Formula & Symmetry & System & Method & Remark & Result & measured \\
\hline
Ge$_{5}$C & P-62m, hexagonal & +2% biaxial strain in the (0001) plane & DFT-PBE & - & density of states within about 0.4 eV of the Fermi energy 0.103 states/eV per atom; total energy per atom referenced to zero strain 9.320 meV/atom; average in-plane stress (tensile positive) 3.828 GPa & - \\
ZrNbMo2N4 & P2/m & -1.5% biaxial strain in the (001) plane & DFT-PBEsol & - & lattice constant a 4.949 angstrom; lattice parameter b 2.855 angstrom; length of lattice vector c 5.807 angstrom; D$_{calc}$ 8.746 g/cm³; average nearest-neighbor distance ⟨d$_{NN}$⟩ 2.169 angstrom; shortest N–neighbor distance in the first coordination shell 2.137 angstrom & - \\
hafnium(IV) silicate (HfSiO$_{4}$) & P2, monoclinic & - & DFT-PBE & - & calculated minimum vertical band gap 4.827 eV & - \\
CsCl-type LaAg & Pm-3m, cubic & - & PET-OMat-S (machine-learned potential) & - & mean atomic volume 28.2 Å³ per atom & volume 26.58 Å³/atom (diffraction) \\
In$_{2}$SnS$_{2}$Te$_{2}$ & I-4m2, tetragonal & - & DFT (LDA) & - & density of states within about 0.2 eV of the Fermi energy 0.279 states/eV per atom & - \\
α-quartz silicon(IV) oxide & - & - & RPBE & doubtful: it includes the strain energy of another functional's geometry & energy relative to anatase -302.1 meV/atom & - \\
löllingite-type ruthenium diarsenide & - & +1.5% uniaxial strain along [010], other dimensions held & WC & - & total energy per atom referenced to zero strain 4.529 meV/atom; uniaxial stress (tension positive) 5.448 GPa & - \\
TaFeSr$_{2}$O$_{6}$ & P4/mmm, tetragonal & - & DFT (LDA) & - & calculated E$_{gap}$ 0.00 eV & TaFeSr2O6 (alloy, Pnma): band gap 2.08 eV (nanostructure, diffuse reflectance) \\
CrKCsF$_{5}$ & Cmcm, orthorhombic & - & PBE+U & - & maximum local spin moment 2.890 Bohr magnetons & - \\
L12 Pd3Pt & Pm-3m & - & SevenNet-l3i5 (machine-learned potential) & - & v$_{L}$ (polycrystal) 4.380 km/s; polycrystalline transverse sound velocity 2.031 km/s; elastic-constant Debye temperature T$_{D}$ 273.4 K & - \\
Al$_{5}$GaIn$_{2}$N$_{8}$ & P3m1, trigonal & +0.8% biaxial strain in the (0001) plane & PET-MAD-S 1.6 (machine-learned potential) & - & mean atomic volume 11.9 Å³ per atom & - \\
hexagonal diamond elemental silicon & P6$_{3}$/mmc, hexagonal & +1% biaxial strain in the (10-10) plane & PET-OMAD-S (machine-learned potential) & - & total energy per atom referenced to zero strain 2.254 meV/atom; average in-plane stress (tensile positive) 1.783 GPa & - \\
Sn$_{6}$S$_{5}$Se & Amm2, orthorhombic & -1% biaxial strain in the (001) plane & rev-vdW-DF2 & - & lattice constant a 12.28 angstrom; lattice parameter b 4.073 angstrom; length of lattice vector c 11.63 angstrom; D$_{calc}$ 5.434 g/cm³; average nearest-neighbor distance ⟨d$_{NN}$⟩ 2.638 angstrom; shortest Sn–neighbor distance in the first coordination shell 2.613 angstrom & - \\
zirconium disulphide (ZrS$_{2}$) & - & freestanding sheet, +1.5% uniaxial strain along a shortest lattice vector, other dimensions held & PET-MAD-S 1.6 (machine-learned potential) & - & lowest optical phonon frequency at Γ (imaginary shown as negative) 159.4 cm-1 & - \\
full-Heusler SnMnNi$_{2}$ & - & +0.8% biaxial strain in the (111) plane & rSCAN & - & net magnetic moment μ 1.09 μ_B/atom & unstrained SnMnNi2 (L2_1 Heusler, Fm-3m): saturation moment per atom 1 μB (3 K, SQUID M(H) extrapolated from 7 T) \\
ScAlN$_{2}$ & P3m1, trigonal & - & r²SCAN+rVV10 & doubtful: it includes the strain energy of another functional's geometry & heat of formation -1.84 eV atom⁻¹ & - \\
SiPBr & Ima2, orthorhombic & +3% uniaxial strain along [001] & DFT (LDA) & - & calculated E$_{gap}$ 0.83 eV & - \\
vanadium(IV) selenide (VSe$_{2}$) & P-3m1, trigonal & +2.25% biaxial strain in the (0001) plane & WC & - & net magnetic moment μ 0.00 μ_B/atom & - \\
magnesium monoxide (MgO) & P4/mmm, tetragonal & - & optB88-vdW & - & directionally averaged hole effective mass (harmonic mean) 3.084 m_0 & - \\
Mg$_{2}$GeZnO$_{4}$ & R3m, rhombohedral & on the lattice of Mg2CdZnO4 & DFT-PBE & - & average nearest-neighbor distance ⟨d$_{NN}$⟩ 2.172 angstrom; mean distance d$_{avg}$ of the 6 nearest atoms from the Ge site 2.363 angstrom & - \\
NiCoGe$_{2}$ & Pmc2$_{1}$, orthorhombic & on the lattice of PdNiGe2 & RPBE & - & density of states within about 0.2 eV of the Fermi energy 0.426 states/eV per atom & - \\
AlMnMo & I4mm, tetragonal & - & DFT-PBEsol & - & density of states within about 0.2 eV of the Fermi energy 0.458 states/eV per atom; mean Fermi velocity ⟨v$_{F}$⟩ 3.404 10⁵ m/s & - \\
Al$_{2}$InScN$_{4}$ & P2/m, monoclinic & +2% biaxial strain in the (001) plane & revPBE & - & calculated minimum vertical band gap 1.828 eV & - \\
hexagonal H$_{2}$CdO$_{2}$ & - & -1.6% biaxial strain in the (0001) plane & PBE+D3(BJ) & without LO-TO splitting & highest Γ-point phonon frequency 3685 cm-1 & unstrained H2CdO2 (P-3m1): highest zone-centre phonon 3607 cm⁻¹ (powder, infrared absorption) \\